Crystal & Symmetry & Case & Method & Remark & Result & lab value \\
\hline
galena (PbS) & Fm3̄m & - & r2SCAN & - & longitudinal sound velocity vl (polycrystalline) 3.679 km s⁻¹; polycrystalline transverse sound velocity 2.080 km s⁻¹; Debye temperature from elastic constants 230.6 K & longitudinal speed of sound 3460 m/s (NaCl type), transverse speed of sound 2.049 km/s (295 K, Voigt-Reuss-Hill average of measured elastic constants), Debye temperature 227 K (cubic, single crystal) \\
Ni₂In₃(112̄0) slab & P3̄m1 & 8.7 Å thick & r2SCAN & - & E_surf 1.1 J/m^2 & - \\
AuHS & Aem2 & atomically thin sheet, N = 2 layers & r2SCAN+D3(BJ) & - & electron affinity χ 2.8 eV & - \\
Mo2STe3 & - & As substituting for Te (site 2 of 3) in a sheet, 1 in 18 & r2SCAN & - & unit-cell parameter a 3.449 Å; cell parameter along the b axis 5.963 Å; vertical distance between the top and bottom atoms 3.766 Å; avg. dopant–NN distance (3 neighbors) 2.563 Å; relative change in area per atom -0.636 % & - \\
MgZn5S5Se & Pm & neutral S vacancy (site 3 of 5), 24-atom cell, from the pure elements & HSE06 & - & formation energy 4.1 eV & - \\
TaAs & I4₁md & substitutional W impurity at the As site (W_As), 5.56% W-doped & r2SCAN+D3(BJ)+SOC & - & theoretical energy gap between occupied and unoccupied states 0.000 eV & - \\
LaCr₂P₂(101) slab & I4/mmm & 10.7 Å thick & HSE06 & doubtful & workfunction 4.2 eV & - \\
BaFeRhAs2 & I-4m2 & (100) surface, 6.0 Å film & r2SCAN & - & DOS near EF (about ±0.2 eV) 0.380 states/eV per atom; spin polarization P close to the Fermi level -15.61 %; largest local spin magnetic moment μ_spin 2.697 μ_B & - \\
LaNiAs2 & P4/nmm & (100) surface, 7.9 Å film & r2SCAN & - & average distance from each atom to its closest neighbor 2.529 Å; distance between the top and bottom atomic planes of the slab 6.442 Å; separation of the closest pair of atoms 2.273 Å & - \\
BaEr₂NiO₅(100) slab & Immm & 5.5 Å thick & PBEsol & doubtful & E_surf 1.3 J/m^2 & - \\
Mg₃Zn₈Sn & P3m1 & - & r2SCAN & - & unit-cell parameter a 5.169 Å; lattice constant c 8.651 Å & - \\
VPt₂Ni & F222 & - & r2SCAN & - & volume per atom 13 Å³/atom & - \\
Sb₂Se₂Te & R3̄m & substitutional Nb impurity at the Sb site (Nb_Sb), 1 out of 14 & SevenNet-0 (machine-learned potential) & doubtful: it includes the strain energy of another functional's geometry & substitution energy E_sub -0.9 eV & - \\
ZrTaS2Te2 & P3m1 & Nb substituting for Ta, 1 in 4 & r2SCAN+rVV10 & - & substitution energy E_sub -0.3 eV & - \\
MnPdTe₄ & - & (010) thin film, thickness ≈ 8 Å, indexed as {11-20} in the underlying hexagonal cell & PBEsol & - & net magnetization 0.5 μB per atom & - \\
Sc₄N₂Se₃(010) slab & C2/m & 5.5 Å thick & HSEsol & - & E_vac − E_VBM 4.7 eV & - \\
ordered Zr₀.₅Ti₀.₅I₂ & Cm & - & HSE12 & - & theoretical Eg (direct) 0.483 eV & - \\
Pd₈AgZn₂ & Immm & - & PET-OMat-S (machine-learned potential) & - & lowest zone-center optical phonon frequency (negative if imaginary) 53.19 cm-1 & - \\
TaPt₂(001) slab & Cmcm & 11.8 Å thick & r2SCAN+rVV10 & - & E_surf 2.3 J/m^2 & - \\
Zr3GeO & Cmcm & - & PBEsol & without LO-TO splitting & highest optical phonon frequency at Γ 462 cm-1 & - \\
ZrIn2 & - & (001) film, about 14 Å thick, with Zn for the outermost In & PBEsol & - & DOS near EF (about ±0.2 eV) 0.552 states/eV per atom & - \\
Cd₈GaP₁₅ & P1 & - & HSE06 & - & unit-cell parameter a 7.474 Å; cell parameter along the b axis 7.614 Å; lattice constant c 10.03 Å & - \\
CaRuRhC₂(100) slab & I4̄m2 & 7.4 Å thick & SOGGA & doubtful: it includes the strain energy of another functional's geometry & E_surf 1.7 J/m^2 & - \\
CaThI₆ & C2/m & - & rVV10 & - & volume per atom 44 Å³/atom & - \\
Li2BaP2 & Fmmm & - & PBEsol & - & Voigt–Reuss–Hill shear modulus 42.16 GPa; modulus of elasticity (Hill average) 97.47 GPa; ν_VRH 0.156; longitudinal sound velocity vl (polycrystalline) 5.343 km s⁻¹; polycrystalline transverse sound velocity 3.412 km s⁻¹; Debye temperature from elastic constants 414.4 K & - \\
Ba₃Sc₄O₉ & R3̄m & - & HSE06+BSE & - & Eb (lowest direct exciton) 0.777 eV; first bright exciton energy EX 4.757 eV; index of refraction n at a wavelength of 589 nm accounting for electron-hole attraction 2.097 & - \\
TiRhPdGa & I4̄m2 & substitutional Pb impurity at the Ga site (Pb_Ga), 1 out of 8 & HSE06 & - & substitution energy E_sub 2.0 eV & - \\
CaBi₂O₄ & R3̄m & atomically thin sheet, layer count 1 & sX-LDA & - & theoretical band gap 3.5 eV & - \\
Pd₄CuSn(010) slab & C2/m & 12.9 Å thick & AM05 & - & workfunction 4.4 eV & - \\
HfTaFe₄ & F4̄3m & - & r2SCAN & - & DOS near EF (about ±0.4 eV) 0.700 states/eV per atom; spin polarization P close to the Fermi level 0.02 %; largest local spin magnetic moment μ_spin 2.356 μ_B & - \\
Sr2PdO4 & Pbam & - & HISS+SOC & - & average electron effective mass 1.39 m_e & - \\
CrAs₂(010) slab & Cmc2₁ & 5.7 Å thick & PET-OMat-S (machine-learned potential) & - & E_surf 0.6 J/m^2 & - \\